Formula; Space group; Case; Theory; Remark; Result; lab value
B4Sb3As; P-43m; -; PBE; doubtful; total (electronic + ionic) dielectric constant 11.8; -
Li2CdSnGe2; R3m; -; PBEsol; -; formation enthalpy -0.20 eV per atom; -
VPd3Ni2SiGe2; Pm; -; PBEsol; -; volume 13.5 Å^3/atom; -
Al4HfZrC5; Cm; Cl_C defect (site 5 of 5), 1-in-15 replacement; PBE; -; ΔE_sub -0.52 eV; -
ordered Si0.5Ge0.5C (110); P4/mmm; 4.2-Å-thick slab; PBE; -; work function 4.57 eV; -
Al5BN6; P-62m; -; PET-MAD-S 1.6 (machine-learned potential); doubtful: it includes the strain energy of another functional's geometry; mixing enthalpy with respect to P-6m2 BN and P-6m2 AlN 130.3 meV per atom; -
Fe2CoPt (010); Immm; 4.3-Å-thick slab; LDA; -; work function 5.37 eV; -
InGaSe2; -; sheet; LDA; doubtful; E_vac − E_CBM 4.98 eV; -
Rb3InS3; C2/m; Pb_In defect, 1-in-4 replacement; PBEsol; -; "cell length a 8.914 Å; cell length b 13.64 Å; cell length c 7.899 Å; average of the 4 shortest interatomic distances from the doping site 2.642 Å; relative change in volume per atom 1.889 %"; -
FeBr2; -; Cu_Fe defect in a sheet, 14.3% Cu-doped; PBEsol; -; "electronic DOS in a window of about ±0.4 eV centered on the Fermi energy 0.853 states/eV per atom; spin polarization ratio near the Fermi energy -88.85 %; net spin magnetic moment per cell 25 μ_B; maximum atom-resolved spin moment 3.415 μ_B"; -
L12 MnNi3; Pm-3m; Al_Ni defect, 8.33% Al-doped; PBEsol; -; "net spin magnetic moment per cell 17.13 μ_B; maximum atom-resolved spin moment 3.132 μ_B"; -
HfZrCrN3; P3m1; Mo_Cr defect, 1-in-6 replacement; PBE; -; "electronic DOS in a window of about ±0.4 eV centered on the Fermi energy 0.319 states/eV per atom; spin polarization ratio near the Fermi energy -3.88 %; net spin magnetic moment per cell 0.752 μ_B; maximum atom-resolved spin moment 2.018 μ_B"; -
PtNi3Ge2Si2; Amm2; Sb_Ge defect (6-fold site), 12.5% Sb-doped; PBEsol; -; electronic DOS in a window of about ±0.4 eV centered on the Fermi energy 0.342 states/eV per atom; -
In5PAs4; I-4m2; -; PBE; -; "cell length a 4.349 Å; cell length c 30.64 Å; ρ 5.185 g/cm³; average nearest-neighbor distance 2.654 Å; minimum nearest-neighbour distance 2.611 Å"; -
CsPbBr3 (100); I4/mcm; 12.5-Å-thick slab; LDA; doubtful: it includes the strain energy of another functional's geometry; surface energy σ 0.18 J m-2; -
SnPt2Se6; P-3m1; -; optB88-vdW; -; electronic DOS in a window of about ±0.4 eV centered on the Fermi energy 0.150 states/eV per atom; -
Nb3VN4 (11-20); P-6m2; 7.3-Å-thick slab; SevenNet-l3i5 (machine-learned potential); -; surface energy σ 1.64 J m-2; -
NiAs-type NiBi (11-20); P6_3/mmc; 8.2-Å-thick slab; PBE; -; electronic DOS in a window of about ±0.4 eV centered on the Fermi energy 0.766 states/eV per atom; -
FeNiI4; P21/m; -; LDA; -; magnetic moment 1.00 μB/atom; -
InGa3Se2S2; P3m1; -; PBEsol+D3(BJ); doubtful: it includes the strain energy of another functional's geometry; formation enthalpy -0.55 eV per atom; -
ordered AlP0.75As0.25 (010); Cm; 7.8-Å-thick slab; PBEsol; -; E_vac − E_CBM 4.45 eV; -
ReMoO6; P4mm; Ta_Mo defect, 1-in-4 replacement; PET-OMAD-S (machine-learned potential); -; ΔE_sub -2.23 eV; -
V2CP MAX phase (11-20); -; 6.1-Å-thick slab; PBEsol; -; theoretical band gap 0.00 eV; -
CoAl7; P-1; Mn_Co defect, 1-in-4 replacement; PBEsol; -; "electronic DOS in a window of about ±0.4 eV centered on the Fermi energy 0.482 states/eV per atom; spin polarization ratio near the Fermi energy -9.22 %; net spin magnetic moment per cell 2.485 μ_B; maximum atom-resolved spin moment 2.401 μ_B"; -
SnWS3Se; P3m1; Br_Se defect, 1-in-4 replacement; r2SCAN+rVV10; doubtful; "net spin magnetic moment per cell 0.125 μ_B; maximum atom-resolved spin moment 0.044 μ_B"; -
MnN2O6; Pa-3; Ag_Mn defect, 1-in-4 replacement; PBE; -; "net spin magnetic moment per cell 14 μ_B; maximum atom-resolved spin moment 4.211 μ_B"; -
NdPt3 (111); Pm-3m; 4.7-Å-thick slab; PBEsol; -; work function 3.69 eV; -
MoN (101); I4/mmm; 11.0-Å-thick slab; LDA; -; work function 4.78 eV; MoN (phase not stated): work function 5.33 eV (capacitor top electrode material)
Tl3AsSe4; I-43m; -; PBE; -; volume 32.0 Å^3/atom; -
Ge2SiC; P3m1; -; PBE; -; volume 17.0 Å^3/atom; -
vacancy-ordered double perovskite Cs2SnCl6 (111); -; 6.2-Å-thick slab; PBE; -; theoretical band gap 2.89 eV; bulk Cs2SnCl6 (Fm-3m): optical gap 4.66 eV (diffuse reflectance)
Si2CSn; I-42d; -; PBEsol; -; formation enthalpy 0.29 eV per atom; -